In experiments on unstrained TiO2 (I41/amd), the volume is 11.36 Å³/atom (diffraction). According to DFT-PBEsol, anatase titanium dioxide (uniaxial strain ∥ [001]: -1.2%) has a mean atomic volume of 11.3 Å^3/atom.